titania(B)
functional: DFT-PBEsol
formation energy from the elements: -3.16 eV/atom
experimental value: TiO2 (P42/mnm): formation enthalpy -943.9 kJ/mol (298 K, CODATA review of thermochemical data)

CdZnSiO₄ (Pmc2₁)
functional: DFT-PBEsol
formation energy from the elements: -1.84 eV/atom

K4Au6S5 (P31m)
functional: PET-OMat-S (machine-learned potential)
formation energy from the elements: -0.67 eV/atom

Ge₃Hf₂SnO₉ (P3m1)
functional: DFT-r2SCAN
remark: doubtful: it includes the strain energy of another functional's geometry
formation energy from the elements: -2.33 eV/atom

Ca₃LaGe₈ (P4̄m2)
functional: DFT-r2SCAN
formation energy from the elements: -0.53 eV/atom

V₂Te₃ (R3̄)
functional: MACE-MPA-0 (machine-learned potential)
formation energy from the elements: -0.33 eV/atom

SrPbS₃ (R3m)
functional: DFT-PBE
remark: doubtful: it includes the strain energy of another functional's geometry
formation energy from the elements: -0.71 eV/atom

NaYCdN2 (P-4m2)
functional: TPSS
remark: doubtful: it includes the strain energy of another functional's geometry
formation energy from the elements: -0.28 eV/atom